Calculated properties

formula  space group  method  result  experiment
potassium dichloroiodate(I)  R-3m  r2SCAN  average volume per atom 32.6 Å3/atom  KICl2 (P21/c): volume 33.47 Å³/atom (diffraction)
titania  Cmmm  r2SCAN  net spin moment 0.00 Bohr magnetons per atom  -
CdGa2Te4  P-42m  r2SCAN+rVV10  density 5.65 g/cm3; cohesive energy 2.91 eV/atom  CdGa2Te4 (defect chalcopyrite, I-4): density 5.77 g/cm³
Zr2MnRb4Cl12  R-3m  r2SCAN+rVV10  calculated minimum direct energy gap 0.67 eV  -
CdTl4I2Br4  P4/mnc  r2SCAN+rVV10  net spin moment 0.00 Bohr magnetons per atom  -
Cd5RuSc4  P4/m  r2SCAN  Fermi speed 4.26 10⁵ m/s  -
Ta3Sn2KO10  P4/mmm  r2SCAN  density 6.95 g/cm3; formation energy with respect to competing phases 148 meV per atom; cohesive energy 6.22 eV/atom  -
TaTi2C3  P63/mmc  r2SCAN  net spin moment 0.00 Bohr magnetons per atom  -
LiSr2CuH6  Fm-3m  r2SCAN+rVV10  net spin moment 0.00 Bohr magnetons per atom  -
WCdBa2O6  P-3m1  a calculation of effective masses (r2SCAN on HSE06's structure, without spin-orbit coupling)  averaged hole mass from the r2SCAN meta-GGA 4.86 m_0; electron effective mass for density of states calculations 3.54 m_0; smallest principal value of the conduction-band effective mass tensor 0.63 m_0; electron effective mass in the heaviest direction 19.89 m_0; interband spacing to the next-higher band at the electron band edge 0.73 eV; density of states effective mass of holes mdh 9.85 m_0  -
SrTeO3  R3m  HSE06  calculated minimum direct energy gap 2.73 eV; density 4.63 g/cm3; formation energy with respect to competing phases 189 meV per atom  SrTeO3 (phase not stated): density 4.82 g/cm³
antimony arsenide  P63mc  DD-RSH-CAM with spin-orbit coupling  calculated difference between the lowest direct and fundamental band gaps (E_dir − Eg) in DD-RSH-CAM 0.59 eV  -